Calculated properties

ZrTa2C3(001) slab (I4/mmm, No. 139), 20.3 Å film; r2SCAN; work function 3.62 eV
YCuP(11-20) slab (P-6m2, No. 187), 7.8 Å film; r2SCAN; work function 3.86 eV
SnSe, Sb substituting for Sn in a sheet, 1 in 18; PBEsol; work function 3.27 eV
ZnGaBi(110) slab (F-43m, No. 216), 18.6 Å film; PBEsol; work function 4.22 eV
Ta2Nb2C3(10-11) slab (R-3m, No. 166), 10.7 Å film; r2SCAN (remark: doubtful: the cells may differ in a second way, such as a distortion that only some of them made, so their differences needn't come from the stated change); work function 4.45 eV
RuIrCo3, (010)-oriented film, about 7 Å thick (on the ordered crystal's own axes), with Mn for the outermost Co; r2SCAN (remark: doubtful); work function 4.32 eV
Hf2PdCu2(101) slab (P4/mbm, No. 127), 12.3 Å film; vdW-DF; work function 3.38 eV
La3Ag2Zn(110) slab (P4/mmm, No. 123), 10.6 Å film; r2SCAN+SOC; work function 2.87 eV
TaMo8 (I4/mmm), (110) surface, 20.0 Å film; HISS; work function 4.60 eV
WCo8(001) slab (I4/mmm, No. 139), 7.0 Å film; r2SCAN (remark: doubtful); work function 4.43 eV
Sr2Ca2In2N(110) slab (I41/amd, No. 141), 3.6 Å film; PBEsol; work function 2.37 eV
La2RhGa(010) slab (P21/m, No. 11), 3.9 Å film; PBEsol; work function 3.06 eV
Ru2NiCuAl4(100) slab (I4mm, No. 107), 6.0 Å film; r2SCAN+rVV10; work function 4.86 eV
Ti3Co2Al(110) slab (P4/mmm, No. 123), 8.0 Å film; r2SCAN (remark: doubtful); work function 4.22 eV
MgNi2In, (10-10)-oriented film, about 11 Å thick (on the ordered crystal's own axes), with Tl for the outermost In; LDA; work function 4.70 eV
Pt5Ag4(110) slab (I4/mmm, No. 139), 12.0 Å film; HISS; work function 4.86 eV
Ta2Co2Al(100) slab (P4/mbm, No. 127), 6.8 Å film; r2SCAN; work function 4.19 eV
Sr2Ag2In(010) slab (C2/c, No. 15), 6.1 Å film; mBEEF; work function 2.87 eV
D024 TiPt3(0001) slab, 15.7 Å film; r2SCAN+D3(BJ)-ATM+SOC; work function 5.31 eV [experiment: TiPt3 (Pm-3m): work function 5.02 eV (single crystal, (111) face, ultraviolet photoelectron spectroscopy)]
CoFe(110) slab (Pm-3m, No. 221), 7.9 Å film; TM; work function 5.00 eV
CoMoAs2(10-10) slab (P63/mmc, No. 194), 14.8 Å film; r2SCAN; work function 4.88 eV
LaRuIn4, (001)-oriented film, about 15 Å thick (on the ordered crystal's own axes), with Al for the outermost In; HSE06; work function 3.29 eV
Pd3AuIn(100) slab (Cmcm, No. 63), 9.2 Å film; PBEsol; work function 4.96 eV
Ir2Ni(001) slab (I4/mmm, No. 139), 16.2 Å film; vdW-DF3-opt1; work function 5.89 eV
TiAg4(100) slab (I4/m, No. 87), 16.1 Å film; PBEsol; work function 4.47 eV
CrPt5, (010)-oriented film, about 12 Å thick, with Ni for the outermost Pt; LDA; work function 4.55 eV
LaUAs2(110) slab (P4/mmm, No. 123), 5.9 Å film; r2SCAN; work function 3.36 eV
TaRh3, (111)-oriented film, about 11 Å thick, with Pd for the outermost Rh; vdW-DF3-opt2; work function 5.33 eV
EuCuOSe (P4/nmm), (100) surface, 3.9 Å film; PBEsol+SOC; work function 5.00 eV
Sc3CoZn2(110) slab (P4/mmm, No. 123), 4.5 Å film; r2SCAN (remark: doubtful); work function 3.70 eV
WNi2(10-10) slab (P6/mmm, No. 191), 14.0 Å film; HISS; work function 4.88 eV
Ti4MoN4(101) slab (I4/m, No. 87), 10.7 Å film; HISS; work function 2.90 eV